## Y4B3 (Pmmm, #47)
r2SCAN results
remark: the magnetic order is undecided
maximum local magnetic moment: 0.44 Bohr magnetons
J_s: 0.01 T
magnitude of the spin polarisation P at the Fermi energy: 2 %
lowest energy among non-FM spin configurations, referenced to FM: -2 meV per magnetic atom

## TcAg2Zn (Fm-3m)
r2SCAN results
maximum local magnetic moment: 2.46 Bohr magnetons
J_s: 0.48 T
magnitude of the spin polarisation P at the Fermi energy: 1 %
lowest energy among non-FM spin configurations, referenced to FM: 126 meV per magnetic atom

## Ag3Mn(NO3)F6 (P1)
r2SCAN results
remark: the magnetic order is undecided
maximum local magnetic moment: 2.43 Bohr magnetons
J_s: 0.20 T
lowest energy among non-FM spin configurations, referenced to FM: 0.0 meV per magnetic atom

## TiSc2Na2KSe6 (P31m, #157)
r2SCAN results
remark: the magnetic order is undecided
maximum local magnetic moment: 0.86 Bohr magnetons
J_s: 0.04 T
lowest energy among non-FM spin configurations, referenced to FM: 0.0 meV per magnetic atom

## Fe9(OH)27·5H2O (P1, #1)
r2SCAN+U+rVV10 results
remark: the magnetic order is undecided
maximum local magnetic moment: 4.03 Bohr magnetons
J_s: 0.09 T
lowest energy among non-FM spin configurations, referenced to FM: -9 meV per magnetic atom

## W2Cr2NaOF11 (C2, #5)
r2SCAN+U results
maximum local magnetic moment: 2.24 Bohr magnetons
J_s: 0.00 T
lowest energy among non-FM spin configurations, referenced to FM: -42 meV per magnetic atom

## manganese ditelluride (P-3m1, #164)
r2SCAN+rVV10 results
maximum local magnetic moment: 3.68 Bohr magnetons
J_s: 0.46 T
magnitude of the spin polarisation P at the Fermi energy: 68 %
lowest energy among non-FM spin configurations, referenced to FM: 72 meV per magnetic atom
lab value: MnTe2 (pyrite, Pa-3): ordered moment 5 μB (for Mn)

## GeTc2O6 (P-31m)
r2SCAN results
maximum local magnetic moment: 1.06 Bohr magnetons
J_s: 0.00 T
lowest energy among non-FM spin configurations, referenced to FM: -57 meV per magnetic atom

## FeB3 (P2_1/m, #11)
r2SCAN results
maximum local magnetic moment: 0.74 Bohr magnetons
J_s: 0.00 T
magnitude of the spin polarisation P at the Fermi energy: 0.00 %
lowest energy among non-FM spin configurations, referenced to FM: -21 meV per magnetic atom

## CuO (P42/mmc)
r2SCAN+rVV10 results
maximum local magnetic moment: 0.58 Bohr magnetons
J_s: 0.00 T
lowest energy among non-FM spin configurations, referenced to FM: -39 meV per magnetic atom
lab value: CuO (monoclinic tenorite, AF1 collinear AFM phase, C2/c): ordered moment 0.68 μB (for Cu, neutron diffraction)

## MnMo3 (Fm-3m, #225)
r2SCAN results
maximum local magnetic moment: 3.04 Bohr magnetons
J_s: 0.35 T
magnitude of the spin polarisation P at the Fermi energy: 38 %
lowest energy among non-FM spin configurations, referenced to FM: 77 meV per magnetic atom

## Cu2Al2O5 (C2/m)
r2SCAN results
maximum local magnetic moment: 0.63 Bohr magnetons
J_s: 0.00 T
lowest energy among non-FM spin configurations, referenced to FM: -20 meV per magnetic atom

## VAlO3 (R3c, #161)
r2SCAN+U results
maximum local magnetic moment: 1.56 Bohr magnetons
J_s: 0.50 T
lowest energy among non-FM spin configurations, referenced to FM: 8.1 meV per magnetic atom

## HfCuO3 (P-1, #2)
r2SCAN results
maximum local magnetic moment: 0.62 Bohr magnetons
J_s: 0.05 T
lowest energy among non-FM spin configurations, referenced to FM: -21.3 meV per magnetic atom

## GaCo3 (P6_3/mmc, #194)
r2SCAN results
maximum local magnetic moment: 1.77 Bohr magnetons
J_s: 1.27 T
magnitude of the spin polarisation P at the Fermi energy: 73 %

## Mn2NF (Cmmm, #65)
r2SCAN results
remark: the magnetic order is undecided
maximum local magnetic moment: 4.13 Bohr magnetons
J_s: 0.09 T
magnitude of the spin polarisation P at the Fermi energy: 34 %
lowest energy among non-FM spin configurations, referenced to FM: -155 meV per magnetic atom

## NiAs-type vanadium monotelluride
r2SCAN+rVV10 results
maximum local magnetic moment: 2.52 Bohr magnetons
J_s: 0.00 T
lowest energy among non-FM spin configurations, referenced to FM: -159 meV per magnetic atom

## Cu2AgPO4 (P-1, #2)
r2SCAN+rVV10 results
maximum local magnetic moment: 0.71 Bohr magnetons
J_s: 0.00 T
magnitude of the spin polarisation P at the Fermi energy: 0.00 %
lowest energy among non-FM spin configurations, referenced to FM: -6 meV per magnetic atom

## Y2MnBBi (Cmce)
r2SCAN+rVV10 results
maximum local magnetic moment: 3.68 Bohr magnetons
J_s: 0.19 T
magnitude of the spin polarisation P at the Fermi energy: 18 %
lowest energy among non-FM spin configurations, referenced to FM: -112 meV per magnetic atom

## GaCuFe (P6_3/mmc, #194)
r2SCAN results
maximum local magnetic moment: 2.82 Bohr magnetons
J_s: 0.00 T
magnitude of the spin polarisation P at the Fermi energy: 0.00 %
lowest energy among non-FM spin configurations, referenced to FM: -66 meV per magnetic atom

## IrY2O5 (P-1, #2)
r2SCAN results
remark: the magnetic order is undecided
maximum local magnetic moment: 0.44 Bohr magnetons
J_s: 0.11 T
lowest energy among non-FM spin configurations, referenced to FM: 0.0 meV per magnetic atom

## Mn2Li6ON2S (R3m, #160)
r2SCAN results
maximum local magnetic moment: 3.48 Bohr magnetons
J_s: 0.00 T
lowest energy among non-FM spin configurations, referenced to FM: -606 meV per magnetic atom

## FeZr2N (P2_1/m, #11)
r2SCAN results
remark: the magnetic order is undecided
maximum local magnetic moment: 2.65 Bohr magnetons
J_s: 0.36 T
magnitude of the spin polarisation P at the Fermi energy: 26 %

## Bi2ZrY2Se (P6_3/mmc, #194)
r2SCAN results
remark: the magnetic order is undecided
maximum local magnetic moment: 0.47 Bohr magnetons
J_s: 0.06 T
magnitude of the spin polarisation P at the Fermi energy: 19 %
lowest energy among non-FM spin configurations, referenced to FM: 1 meV per magnetic atom